DFT results

With r2SCAN, for the best-conducting or the mean polarisation, we obtain for Sc3Cu (space group Pnma) (remark: above a zero of ε1 at 3.64 eV that is too damped to count) a lowest plasmon excitation energy (polarization-averaged or polarized along the best-conducting direction) of 12.90 eV. Calculations on BiScS3 (space group R3c) with r2SCAN+rVV10 yield a D_calc of 4.91 g/cm³, a formation energy with respect to competing phases of 40 meV/atom and an atomisation energy per atom of 4.47 eV/atom. Calculations on a (010)-oriented CsAgTe3 surface (space group C2/c) with r2SCAN+rVV10 yield a specific surface energy of 0.22 J/m^2. Calculations on a (0001)-oriented LaF3 surface (space group P6_3/mmc) with r²SCAN yield an ionization energy of 8.84 eV. When LaF3 (P-3c1) is measured, the ionisation energy is 11.7 eV (film, ultraviolet photoemission threshold). With r²SCAN, we obtain for a (113)-oriented CaAg10Zn2 surface (space group Fmmm) a specific surface energy of 0.98 J/m^2. With r²SCAN, we obtain for Zr4InGe7 (space group Pmm2) a K_0 of 114 GPa. With r²SCAN, we obtain for the (101) surface of CuGa2AsTe2 (space group I-4m2) (remark: may be polar) a specific surface energy of 0.54 J/m^2. Calculations on ordered Hf0.5Zr0.5O2 (space group P2_1) with HSE yield a theoretical VBM–CBM gap of 5.71 eV. With a symmetry test for piezoelectricity, we obtain for CaFeOSe (space group Pnma) a largest ratio of the squared effective piezoelectric coefficient e31,f to the absolute permittivity of 0.0 GPa, a hydrostatic piezoelectric charge coefficient of 0.0 pC/N, a largest shear component of the piezoelectric tensor d_ij of 0.0 pC/N and a maximum thickness-shear mode (TSM) coupling k² of 0.0 %. Calculations on triclinic BiTaO4 with Boltzmann equation in r2SCAN yield a proportion of κ_L due to wave-like phonon tunnelling at room temperature (Boltzmann equation, r2SCAN) of 31.28 %, a κ_L anisotropy (max/min) at room temperature from the r²SCAN phonon BTE of 1.34, a r2SCAN BTE phonon thermal conductivity κ_ph in the direction of poorest heat conduction at room temperature of 1.79 W m-1 K-1, an average frequency-normalised phonon linewidth at room temperature (Boltzmann transport, r2SCAN) of 4.00 % and a r²SCAN-calculated mean κ_ph at room temperature of 2.07 W m-1 K-1. Calculations on Cu3MgFe2O8 (space group C2/m) with r2SCANh yield an enthalpy of formation of -1.41 eV/atom. Calculations on VFe6Ge (space group P4/mmm) with r²SCAN yield a rigidity modulus of 59 GPa and an E-modulus of 154 GPa.